DFT results

[r2SCAN+SOC] C1 Lu4 S2 in No. 65: volume = 20.4 Å³/atom
[r2SCAN meta-GGA] Al1 Mo4 Nb1 in No. 164: volume = 15.9 Å³/atom
[r2SCAN meta-GGA] La1 Na1 Se2 in No. 166: formation energy = -2.03 eV/atom
[DFT (PBEsol)] Hf1 Li1 Zn1 Zr1 in No. 99: elastic Debye temperature = 253.2 K
[DFT-LDA] Mo1 P2 in No. 12, at the lattice parameters of NbP2: calculated band gap = 0.00 eV [expt.: unstrained Mo1 P2 (orthorhombic Cmc21): band gap 0 eV (metallic, no gap)]
[DFT (PBEsol)] N1 Ti2 in No. 59: formation energy = -1.38 eV/atom [expt.: N1 Ti2 (P42/mnm): formation enthalpy -397.4 kJ/mol (handbook value quoted as experimental)]
[r2SCAN+D3(BJ)] VWMo2S6Se2 in P1: volume = 18.2 Å³/atom
[DFT (PBEsol)] Ga4 Mn1 in No. 229, under biaxial strain of +1% in the (001) plane: magnetic moment = 0.00 μB/atom
[DFT (PBEsol)] YIn2GaO6 in P-6m2 (remark: doubtful): hole mass (harmonic mean over directions) = 1.833 m_e
[r2SCAN+SOC] Ge1 Si1 Ti2 Y2 in No. 74: formation energy = -0.76 eV/atom
[r2SCAN meta-GGA] In1 Sc1 Se2 in No. 194, under biaxial strain of -1% in the (0001) plane (remark: without LO-TO splitting): highest zone-center phonon = 301 cm-1
[r2SCAN meta-GGA] RbHS in Cmcm, at 1.5 GPa: lattice constant a = 4.898 Å, lattice constant b = 6.720 Å, lattice constant c = 8.586 Å, density = 2.786 g/cm³, mean distance to the nearest neighbour = 1.997 Å, shortest distance from Rb to its first shell of neighbours = 3.298 Å
[DFT (PBEsol)] As1 Nb4 O16 Sb3 in No. 1: lowest optical phonon at the zone centre (negative if imaginary) = 48.48 cm⁻¹, mean electronic relative permittivity = 6.063, long-wavelength refractive index (mean over directions) = 2.462
[PET-OMat-S (machine-learned potential)] As2 Co1 Pd2 Rh1 in No. 115: formation energy = -0.36 eV/atom
[DFT (PBEsol)] O3 Ru1 Ti1 in No. 148: calculated smallest direct gap = 0.417 eV
[SevenNet-l3i5 (machine-learned potential)] Al1 Au1 Nb1 in No. 194: elastic constant C44 = 48.38 GPa, Poisson's ratio (Hill average) = 0.387, longitudinal speed of sound in a polycrystal = 4.665 km/s, transverse speed of sound in a polycrystal = 2.000 km/s, elastic Debye temperature = 262.4 K